Simulation summary

Q: What does DD-RSH-CAM give for cubic platinum diarsenide (No. 205) (structure relaxed at the r²SCAN level) (remark: without spin–orbit coupling, which may invert its bands)?
A: The calculated E_g is 0.37 eV.
Experimentally, it has a band gap of 0.8 eV (polycrystal, thermal gap, approximate, sintered sample, from 700-1000 K data, resistivity vs temperature).

Q: What does HISS give for monoclinic Bi₇F₁₁O₅ (No. 5) (structure relaxed at the r²SCAN level)?
A: The calculated E_g is 5.89 eV.
Measurements on Bi7F11O5 (C2) find a band gap of 4.05 eV (UV-vis diffuse reflectance).

Q: What does PBEsol with ACBN0's U's give for inverse spinel diiron nickel tetraoxide (No. 74) (geometry optimized at the r²SCAN+U level)?
A: The calculated E_g is 1.22 eV.

Task: estimate the SCAN result for monoclinic NaO₄V₂ (No. 15).
Answer: calculated E_g 0.27 eV

Task: estimate the HISS result for monoclinic lanthanum(III) phosphate (structure relaxed at the r²SCAN level).
Answer: calculated E_g 8.48 eV
In the lab, it shows a band gap of 8.7 eV.

Q: What does PBE0 give for A15 V3Sn (Pm-3n)?
A: The calculated E_g is 0.69 eV.
Experiment gives it a band gap of 0 eV (A15, a metal, no gap).

Task: estimate the B3LYP result for cubic O₈Te₃Zr (No. 206).
Answer: calculated E_g 5.45 eV

Task: estimate the B3LYP result for half-Heusler ZrCoSb (F-43m).
Answer: calculated E_g 1.97 eV

Q: What does r2SCANh give for half-Heusler DyNiSb (remark: 4f levels left out)?
A: The calculated E_g is 0.70 eV.
When DyNiSb (F-43m) is measured, the band gap is 0.13 eV (quoted experiment).

Task: estimate the r2SCAN0 result for CdCl2-type nickelous chloride.
Answer: calculated E_g 5.96 eV
As measured, NiCl2 (R-3m) has a band gap of 4.7 eV (single crystal, 100 K, photoconductivity).

Q: What does r2SCAN0 give for Li2PbGeS4 (I-42m)?
A: The calculated E_g is 3.98 eV.
Measurements on Li2PbGeS4 (I-42m) find a band gap of 2.41 eV (tetragonal).

Task: estimate the HSE06+D3 result for monoclinic CuNb₂Se₁₂Tl₃ (No. 14) (remark: D3 may have made this false).
Answer: calculated E_g 1.69 eV

Task: estimate the LC-ωPBE result for monoclinic tungstia (No. 14) (structure relaxed at the r²SCAN level).
Answer: calculated E_g 8.18 eV
Measurements on it find a band gap of 2.7 eV (n-type).

Task: estimate the PBE result for orthorhombic beryllium aluminium oxide (No. 62).
Answer: calculated E_g 6.10 eV
When it is measured, the band gap is 9.0 eV (approximate value).

Q: What does HSE06+D3 give for beta-MgMoO4 (C2/m) (remark: D3 may have made this false)?
A: The calculated E_g is 5.37 eV.
When it is measured, the band gap is 4.97 eV (single crystal, optical absorption edge).

Q: What does DD-r2SCANH with spin-orbit coupling give for orthorhombic BaO₈SeV₂ (No. 62) (structure relaxed at the r²SCAN level)?
A: The calculated E_g is 4.08 eV.
Measurements on it find a band gap of 2.13 eV (powder, UV-vis diffuse reflectance).

Task: estimate the G₀W₀@PBE result for Ga4SnS7 (Pc) (on the r2SCAN structure).
Answer: calculated E_g 3.50 eV
Measurements on it find a band gap of 3.1 eV (monoclinic).

Q: What does DD-RSH-CAM with spin-orbit coupling give for monoclinic Ba₂O₈V₂Zn (No. 14) (structure relaxed at the r²SCAN level)?
A: The calculated E_g is 7.08 eV.

Task: estimate the HSEsol result for monoclinic CdCuO₆Se₂ (No. 14).
Answer: calculated E_g 3.92 eV

Q: What does r2SCAN, corrected for spin-orbit coupling give for α-elemental tin?
A: The calculated E_g is 0.00 eV.
When it is measured, the band gap is 0.0 eV (α, 300 K).

Q: What does RPBE give for sellaite (magnesium difluoride)?
A: The calculated E_g is 6.84 eV.
In the lab, it shows a band gap of 12.0 eV.

Task: estimate the PBE0 result for orthorhombic Bi₂O₅Sr₂ (No. 62) (structure relaxed at the r²SCAN level).
Answer: calculated E_g 3.89 eV

Q: What does r2SCANh give for triclinic Cl₅Hg₇InS₆ (No. 2)?
A: The calculated E_g is 2.51 eV.
In experiments on Cl5Hg7InS6 (triclinic), the band gap is 2.54 eV.

Task: estimate the QSGW result for tetragonal Br₆TeTl₂ (No. 128) (lattice parameters and atomic positions from r2SCAN+rVV10).
Answer: calculated E_g 3.70 eV
When Br6TeTl2 (P4/mnc) is measured, the optical gap is 2.06 eV (optical).